Computed values

Formula; Space group; Case; Functional; Remark; Result; observed
intermetallic PdCuZn2; P4/mmm; -; hybrid DFT (HSE06); without LO-TO splitting; highest zone-center phonon frequency 208 cm⁻¹; -
Ba2OBrI; C2/m; on the lattice of Sr2OBrI; r2SCAN+D4; -; static dielectric constant 6.6; -
KNaTeCl6; P312; -; DFT-PBEsol; -; formation energy -1.26 eV per atom; -
BaSrSeTe; R3m; -; PET-MAD-S 1.6 (machine-learned potential); -; formation energy -2.25 eV per atom; -
HgZn3S3Se; P3m1; -; DFT-PBEsol; doubtful; "mean electronic relative permittivity 7.410; mean lattice thermal conductivity at 300 K 3.457 W/(m K); lattice thermal conductivity across the c axis at 300 K 4.327 W/(m K); lattice thermal conductivity along the c axis at 300 K 1.715 W/(m K); mean lattice thermal conductivity at 300 K with a single isotope of each element 3.577 W/(m K); long-wavelength refractive index (mean over directions) 2.722"; -
intermetallic Hf6PtAl2; P-62m; ε_biax = -1% in the (11-20) plane; DFT (r2SCAN); -; volume 19.9 Å³ per atom; -
In4N2PBi; P3m1; -; hybrid DFT (HSE06); -; density of states within about 0.2 eV of the Fermi level 0.187 states/eV per atom; -
ZrMoSe2Te2; P2/m; -; rVV10; -; bulk modulus 36 GPa; -
In3Al2P3As2; Imm2; ε_biax = -2% in the (001) plane; hybrid DFT (HSE06); -; "longest distance from P to its first shell of neighbours 2.537 Å; strain normal to the (001) plane 2.064 %"; -
tantalum platinum nitride Ta3PtN; Pmmm; -; MACE-MPA-0 (machine-learned potential); -; lowest optical phonon at the zone centre (negative if imaginary) 51.09 cm⁻¹; -
intermetallic Ta2Ru3Al; Cmmm; -; r2SCAN+SOC; -; volume 14.9 Å³ per atom; -
Ba2YLuO5; P1; -; DFT-PBEsol; -; static dielectric constant 17.7; -
Li2HgSiSe2Te2; Fmm2; strained +2.4% in shear between [010] and [100]; DFT-PBEsol; -; "energy relative to the unstrained cell 0.387 meV/atom; shear stress 0.195 GPa"; -
alpha-Si3N4; -; +4.5% biaxial (11-20) strain at constant perpendicular cell length; HSEsol; -; computed band gap 5.60 eV; unstrained Si3N4 (P31c): optical gap = 5.6 eV (powder, diffuse reflectance edge)
Cs2Na2HgP2; R-3m; -; hybrid DFT (HSE06); -; lowest optical phonon at the zone centre (negative if imaginary) 32.83 cm⁻¹; -
ordered Cd0.75Zn0.25S; P3m1; -; HISS; -; volume 23.7 Å³ per atom; -
SnGe; Pmna; +1% uniaxial strain along [010]; hybrid DFT (HSE06); doubtful: the k-mesh, or the interpolation on it, may be too coarse; density of states within about 0.2 eV of the Fermi level 0.032 states/eV per atom; -
Ga3AlPAs3; Amm2; -; DFT-PBEsol; -; formation energy -0.36 eV per atom; -
HfIrRhIn; I-4m2; -; DFT-PBEsol; -; resistivity at 300 K 9.2 μΩ cm; -
ordered ZnS0.875Se0.125; P3m1; -; DFT-PBEsol; -; computed band gap 1.58 eV; -
potassium thallium indium iodide K3TlIn2I6; Cm; -; MS2; doubtful: it includes the strain energy of another functional's geometry; energy of mixing from KTlI2 and KInI2 in the R3m structure 0.002 meV/atom; -
HfTiSi2C4; P3m1; -; r2SCAN+D3(BJ); without LO-TO splitting; highest zone-center phonon frequency 842 cm⁻¹; -
beryllium magnesium zinc telluride BeMg2Zn2Te5; R3m; -; hybrid DFT (HSE06); -; formation energy -0.72 eV per atom; -
lanthanum aluminum silver sulfide LaAl4AgS8; R3m; -; DFT-PBEsol; -; "lowest optical phonon at the zone centre (negative if imaginary) 34.55 cm⁻¹; mean electronic relative permittivity 6.790; long-wavelength refractive index (mean over directions) 2.606"; -